DFT-PBE predicts that the (1 1 0) surface of orthorhombic intermetallic SrAg2 (space group Imma, #74) (4.0 Å thick film) (remark: doubtful: it includes the strain energy of another functional's geometry) has a specific surface energy of 0.86 J m⁻². DFT-PBE gives pyrite-type PdS2 (space group Pa-3, #205) an a-axis lattice constant of 5.955 Å. Experimentally, PbO (P4/nmm) has a formation enthalpy of -1.1348 eV/atom (α, red, tetragonal, 298.15 K). DFT (LDA) predicts that α-PbO (space group P4/nmm, #129) has a ΔE_f of -1.24 eV per atom. r²SCAN+rVV10 gives a (10-11) thin film of nickel sulfide (Ni3S2) (with a thickness of about 12 Å) a density of states N(E) averaged over approximately E_F ± 0.2 eV of 0.519 states/eV per atom. DFT (r2SCAN) gives Ta2NbGe6 (space group C222) a cell volume per atom of 16.1 Å³/atom. DFT (r2SCAN) gives Ir substituting for Ni in CoNiSi4 (space group R-3m) (1 in 4) a density of states N(E) averaged over approximately E_F ± 0.4 eV of 0.205 states/eV per atom. PET-MAD-S 1.6 (machine-learned potential) gives a sheet of Bi3Se4 (space group R-3m) (1 layer) (remark: doubtful: it includes the strain energy of another functional's geometry) a ΔE_f of -0.33 eV per atom. PBE+D4 gives the (1 0 0) surface of tetragonal Sr4As2O (space group I4/mmm, #139) (7.3 Å thick film) a vacuum work function of 2.81 eV. optB88-vdW predicts that GaVC2 (space group P63mc) (remark: doubtful: it includes the strain energy of another functional's geometry) has a ΔE_f of 0.32 eV per atom. In the lab, SnO2 (P42/mnm) shows a shear modulus of 101.8 GPa (single crystal, average of measured elastic constants) and a Young's modulus of 263 GPa (298 K). DFT (r2SCAN) predicts that anatase-type SnO2 (space group I4_1/amd, #141) has a G_VRH of 55.49 GPa, an isotropic Young's modulus in the Voigt–Reuss–Hill (VRH) scheme of 149.8 GPa, a single-crystal elastic constant C11 of 322.5 GPa, a single-crystal elastic constant C12 of 79.15 GPa, a single-crystal elastic constant C13 of 121.7 GPa and a single-crystal elastic constant C33 of 214.7 GPa. DFT-PBEsol predicts that monoclinic GaIn3As2Sb2 (space group Cm, #8) has a ΔE_f of -0.15 eV per atom. MACE-MPA-0+D3(BJ) (machine-learned potential) predicts that a neutral missing O atom (site 3 of 3) in monoclinic CSi2O6 (space group C2, #5) (36-atom cell, μ_i = μ_i(pure element)) has a formation enthalpy of 5.26 eV. DFT (r2SCAN) gives triclinic gallium aluminum phosphide (GaAl2P3) (space group P1, #1) a calculated max. energy gap near E_F of 2.091 eV and a calculated HOMO-LUMO gap of 2.091 eV. DFT (LDA) predicts that the (1 0 0) surface of monoclinic scandium indium nitride (Sc2InN3) (space group C2/m, #12) (9.5 Å thick film) has a specific surface energy of 2.45 J m⁻². DFT-PBE predicts that Sn3S4TeSe (space group P3m1) has a density of states N(E) averaged over approximately E_F ± 0.4 eV of 0.198 states/eV per atom. DFT-PBE predicts that the (10-10) surface of trigonal titanium chromium sulfide (TiCrS2) (space group P-3m1, #164) (5.9 Å thick film) has a density of states N(E) averaged over approximately E_F ± 0.2 eV of 0.351 states/eV per atom, a spin polarization near the Fermi level of 0.62 % and a largest on-site spin moment of 3.158 μ_B. vdW-DF-cx gives a neutral Pd vacancy (6-fold site) in SrPd5 (space group P6/mmm) (36-atom cell) a density of states N(E) averaged over approximately E_F ± 0.4 eV of 0.801 states/eV per atom. rev-vdW-DF2 gives a sheet of ZnTiAs2S8 (space group C2) (1 layer) an IP of 6.10 eV. MACE-MPA-0 (machine-learned potential) predicts that HgCd2SeTe2 (space group I-4m2) has a ΔE_f of -0.43 eV per atom. DFT-PBE gives cubic intermetallic Nb6SnPb (space group Pm-3, #200) a mixing energy relative to Nb3Sn and Nb3Pb in the Pm-3n structure of -1.555 meV per atom. DFT-PBE gives the (1 1 0) surface of tetragonal niobium tantalum carbide (NbTaC2) (space group P4/mmm, #123) (11.1 Å thick film) a calculated band gap of 0.00 eV. DFT-PBE predicts that monoclinic hafnium zirconium nitride (HfZrN2) (space group C2/m, #12) has a lowest zone-center optical phonon frequency (negative if imaginary) of 133.4 cm^-1. r²SCAN+D3(BJ) gives a neutral missing P atom in rhombohedral B6P (space group R-3m, #166) (28-atom cell, P-rich growth conditions) (remark: doubtful: it includes the strain energy of another functional's geometry) a formation enthalpy of 6.85 eV. DFT-PBE gives the (0 1 0) surface of orthorhombic tantalum tungsten silicide (TaWSi4) (space group Cmmm, #65) (16.0 Å thick film) a vacuum work function of 4.37 eV.